Computed values

Q: What does vdW-DF-cx give for Ge2Sc2Te5 (P3m1)?
A: The volume is 28.4 Å3/atom.

Q: What does DFT-PBEsol give for NbRu (P4/mmm)?
A: The volume is 15.4 Å3/atom.
Experiment gives it a volume of 15.88 Å³/atom (diffraction).

Task: estimate the MACE-MPA-0 (machine-learned potential) result for perovskite-type rubidium niobate (Amm2).
Answer: volume 14.6 Å3/atom
When it is measured, the volume is 13.63 Å³/atom (300 K, diffraction).

Q: What does PET-MAD-S 1.6 (machine-learned potential) give for Li4AgF5 (R-3m) (+1% biaxial strain in the (0001) plane)?
A: The volume is 9.3 Å3/atom.

Task: estimate the PET-MAD-S 1.6 (machine-learned potential) result for 10H-SiC (P3m1).
Answer: volume 10.4 Å3/atom
As measured, SiC (P3m1) has a volume of 10.34 Å³/atom (diffraction).

Task: estimate the PET-OMAD-S (machine-learned potential) result for GeSi6C7 (R3m).
Answer: volume 10.6 Å3/atom

Task: estimate the DFT-r2SCAN result for Pt2Ge (P63/mmc).
Answer: volume 15.7 Å3/atom

Q: What does DFT-PBEsol give for MnCoPt6 (P4mm) (+1.5% uniaxial strain along [100])?
A: The volume is 14.4 Å3/atom.

Task: estimate the PET-OMat-S (machine-learned potential) result for SiGa (I-4m2).
Answer: volume 17.2 Å3/atom

Q: What does PBE+D3(BJ) give for BiSb3S3Te3 (R3m)?
A: The volume is 27.8 Å3/atom.

Q: What does BLYP+D3 give for PbMg2SeTe2 (Imm2) (-1% uniaxial strain along [010])?
A: The volume is 35.4 Å3/atom.

Q: What does DFT-PBE give for YNi4Al8 (I4/mmm)?
A: The volume is 14.5 Å3/atom.